First-principles data

crystal & symmetry & case & experimental value & theory & remark & result \\
\hline
LiZn$_2$AlO$_4$ & No. 121 & - & - & r²SCAN & - & a-axis lattice constant 4.483 angstrom; c 8.678 angstrom \\
A15 Nb3Ge & Pm-3n & Li substituting for Ge, 6.25% Li & - & HISS & doubtful: the average over energy may be far from the value at the Fermi level itself, and can even change the other way & D(E) averaged from about 0.4 eV below to about 0.4 eV above E$_F$ 0.706 states/eV per atom \\
Sr$_3$SiO & No. 74 & - & Sr3SiO (Pnma): optical gap = 0.84 eV (from a Tauc plot for a direct gap, at room temperature, by diffuse reflectance, on a pressed powder) & MS1 & - & calculated electronic band gap 0.60 eV \\
RuPtNiAl$_3$ & No. 99 & - & - & r²SCAN & - & a-axis lattice constant 3.031 angstrom; c 8.575 angstrom \\
RuCu$_4$Al$_{10}$ & No. 139 & Sn$_\text{Al}$ (site 1 of 3), on 1 of 20 sublattice sites & - & optB88-vdW & - & D(E) averaged from about 0.4 eV below to about 0.4 eV above E$_F$ 0.366 states/eV per atom \\
(11$\bar{2}$0) MgInVCl$_6$ surface & No. 149 & film 9.5 angstroms in thickness & - & r2SCAN+rVV10 & - & net magnetic moment μ 0.22 μ_B/atom \\
Ba$_4$Cu$_2$Au & No. 12 & - & - & PBEsol & - & V/N 36.5 Å3/atom \\
HgZn2Te3 & Cm & neutral Te vacancy (site 4 of 6), 36-atom cell & - & r²SCAN & - & calculated width of the largest electronic gap close to E$_F$ 1.229 eV; calculated electronic gap between occupied and empty levels 1.229 eV \\
MgGaAlO$_4$ & No. 8 & neutral V$_\text{Al}$ (6-fold site), cell size N$_{atoms}$ = 28 & - & vdW-DF-cx & - & total magnetization of the cell 3 Bohr magnetons; max. atomic spin moment m$_s$ 0.639 Bohr magnetons \\
HfLi2Au2Hg & Cm & - & - & AM05 & - & D(E) averaged from about 0.4 eV below to about 0.4 eV above E$_F$ 0.367 states/eV per atom \\
CuAl2-type Ta$_2$Ni & - & Fe$_\text{Ni}$, on 1 of 8 sublattice sites & - & AM05 & - & D(E) averaged from about 0.4 eV below to about 0.4 eV above E$_F$ 0.941 states/eV per atom \\
WTi$_2$SiC$_4$ & No. 6 & Ge$_\text{C}$ (next to 1 Si, 2 Ti and 1 W), on 1 of 16 sublattice sites & - & HSE06 & - & substitution energy E$_{sub}$ 2.24 eV \\
MgScNiCu & No. 216 & - & - & HSE06 & - & D(E) averaged from about 0.4 eV below to about 0.4 eV above E$_F$ 0.517 states/eV per atom \\
W5S7Se3 & - & Te substituting for S (site 3 of 7) in a sheet, 1 in 14 & - & HSE06 & doubtful & electron affinity χ 3.48 eV \\
Ba$_8$Ir$_4$AlGa$_3$ & No. 160 & - & - & r²SCAN & - & calculated electronic band gap 0.00 eV \\
MgCu$_6$Zn$_6$ & No. 191 & neutral V$_\text{Zn}$ (6-fold site), cell size N$_{atoms}$ = 39 & - & r²SCAN & - & mean outward NN displacement Δr around the defect -0.058 angstrom; displacement d$_{max}$ of the most displaced host atom 0.320 angstrom \\
Zr$_2$Ge & - & (101)-cut slab, ~10 Å thick, outermost Ge replaced by Fe & - & AM05 & - & calculated electronic band gap 0.00 eV \\
MgTeMoO$_6$ & - & Ta$_\text{Mo}$ in a sheet, on 1 of 4 sublattice sites & - & HSEsol & - & electron affinity χ 7.60 eV \\
BaSrAg$_2$Te$_2$F$_2$ & No. 99 & - & - & r²SCAN & - & a-axis lattice constant 4.438 angstrom; c 9.722 angstrom \\
KCN & Pmmn & (001) surface, 10.5 Å film & - & HSE06 & - & calculated minimum vertical band gap 6.628 eV \\
TaNb$_3$Mo$_4$ & No. 47 & W$_\text{Mo}$ (next to 4 Nb and 4 Ta), on 1 of 16 sublattice sites & - & MACE-MPA-0 (machine-learned potential) & - & substitution energy E$_{sub}$ 0.18 eV \\
Sr2Ru3O8 & C2/m & (110) surface, 10.8 Å film & - & HSE06 & - & net magnetic moment μ 0.31 μ_B/atom \\
(0001) Sc$_4$Rh$_2$Ga surface & No. 166 & film 14.5 angstroms in thickness & - & PBEsol & - & surface energy γ 1.12 J/m2 \\
CsAcTe$_2$ & No. 166 & - & - & HISS+SOC & - & calculated electronic band gap 2.43 eV \\